DFT results

Within r²SCAN, Ti2Zn3Sn intermetallic in P63/mmc, No. 194 is found to have a ΔH_f of -0.20 eV atom⁻¹.

Within r²SCAN, BaLa3Y2ScHfO12 in P21, No. 4 is found to have a ΔH_f of -3.74 eV atom⁻¹.

Within HSE06, Cs4Ag2VPS8 in P-1, No. 2 is found to have a magnetic moment per atom of 0.00 μ_B/atom.

Within r2SCAN+rVV10, the (0 1 0) facet of Fr5Sr3PtBi3 intermetallic in Pmn21, No. 31 is found to have an IP of 2.53 eV.

the barium molybdenum oxide BaMoO3 in R-3m, No. 166 (double counting: following, bands: pbesol, kelvin: 600) was studied in PBEsol+DMFT at 600 K, where its smaller of the magnetic-ion shares of the valence and conduction band edge states in DMFT, taken as 0 when no gap exists or a wide band sets it equals 0.00 %.

Within G0W0 from HSE06, the copper scandium oxide Cu2ScO4 in C2/c, No. 15 is found to have a smallest direct QP gap between same-spin bands from one-shot GW on HSE06 of 2.44 eV, a splitting between majority- and minority-spin conduction band edges in HSE06-based G0W0 of 0.00 eV, a HSE06+G0W0 band gap of 2.35 eV and a VBM exchange splitting ΔE_ex (G₀W₀/HSE06) of 0.00 eV.

the rubidium manganese iodide Rb7Mn2I11 in P1, No. 1 was studied in r2SCAN+U+rVV10 (remark: the magnetic order is undecided), where its maximum magnetic moment on an individual atom equals 4.64 μ_B, its magnetization equals 0.00 T and its energy by which FM order is favored over the best competing order equals 0.0 meV per magnetic atom.

Within r2SCAN+rVV10, the indium aluminum oxide InAlO3 in R3c, No. 161 is found to have a ΔH_f of -2.59 eV atom⁻¹.

the barium ruthenium oxide Ba3RuO5 in C2/m, No. 12 was studied in r²SCAN (remark: the magnetic order is undecided), where its magnetic moment per atom equals 0.22 μ_B/atom.

Within r²SCAN, the nickel tantalum silicide Ni2TaSi in Imm2, No. 44 is found to have an average volume per atom of 12.5 Å³ per atom.

The (0001) facet of cadmium tin arsenide Cd2SnAs2 in P-3m1, No. 164 was studied in r2SCAN+rVV10, where its specific surface energy equals 0.51 J m⁻².

ceria (CeO2) in Fm-3m was studied in r²SCAN, where its rigidity modulus equals 78 GPa and its Young's modulus of elasticity equals 207 GPa. When it is measured, the shear modulus is 82.7 GPa (cubic fluorite, ceramic, ultrasonic shear sound speed and XRD density) and the Young's modulus is 249 GPa (fluorite, polycrystal, 298 K).

Within r2SCAN+rVV10, the copper nickel sulfide Cu2Ni3S4 in P-3m1, No. 164 is found to have a crystal density of 5.69 g/cm^3, an energy relative to competing phases of 72 meV per atom and a cohesive energy per atom of 4.26 eV atom⁻¹.

Within r²SCAN, BaCl2F8 in I-4 is found to have a crystal density of 3.45 g/cm^3 and a cohesive energy per atom of 2.71 eV atom⁻¹.

the zinc tin selenide Zn2SnSe4 in I-42m, No. 121 (light: 520, lifetime: 1, gap: HSE06, bands: semilocal) was studied in HSE06, with r2SCAN's spin-orbit correction, where its theoretical energy gap of the cell's light-absorbing material equals 1.96 eV.

Within PET-OMat, harmonic, on a structure that the potential relaxed and DFT didn't, Ba3SrO3 in Pmmn is found to have a lowest Γ-point optical phonon frequency from a machine-learned potential (negative if imaginary) of 9 cm^-1, a maximum phonon frequency at Γ from a machine-learned interatomic potential (no NAC) of 384 cm^-1, a minimum phonon frequency over cell-doubling q-points with a machine-learned interatomic potential (negative values denote imaginary frequencies) of -53 cm^-1, a frequency of the most unstable phonon mode with a machine-learned interatomic potential (negative, or 0 if all modes are stable) of -53 cm^-1 and a maximum phonon frequency (machine-learning potential) of 399 cm^-1.

Within r²SCAN, CaSn(CO3)2 in Pbca is found to have a crystal density of 3.62 g/cm^3, an energy relative to competing phases of 86 meV per atom and a cohesive energy per atom of 5.66 eV atom⁻¹.

the indium boride In3B4 in C2/m, No. 12 was studied in r²SCAN, where its crystal density equals 5.54 g/cm^3, its cohesive energy per atom equals 4.52 eV atom⁻¹ and its Fermi-level density of states equals 0.17 per eV per atom.

Ca3Co5AlSi6 in Pmm2 was studied in r²SCAN, where its ΔH_f equals -0.48 eV atom⁻¹.

Sm4AsS3 in C2/m, No. 12 was studied in r²SCAN (remark: 4f moments left out), where its magnetic moment per atom equals 0.00 μ_B/atom.

Within r2SCAN+rVV10, CuTiO2(TeO3) in P21/c, No. 14 is found to have a crystal density of 5.32 g/cm^3, an energy relative to competing phases of 49 meV per atom and a cohesive energy per atom of 5.07 eV atom⁻¹.

Within r²SCAN, the (100) surface of MnFe5 in F-43m is found to have a specific surface energy of 2.28 J m⁻².

Within r2SCAN+rVV10, the indium aluminum niobium selenide InAlNbSe5 in C2, No. 5 is found to have a crystal density of 5.14 g/cm^3, an energy relative to competing phases of 37 meV per atom, a cohesive energy per atom of 4.20 eV atom⁻¹ and a Fermi-level density of states of 0.21 per eV per atom.

Within r²SCAN, the nickel thallium bismuth sulfide Ni3TlBiS2 in R-3m, No. 166 is found to have an average volume per atom of 17.7 Å³ per atom.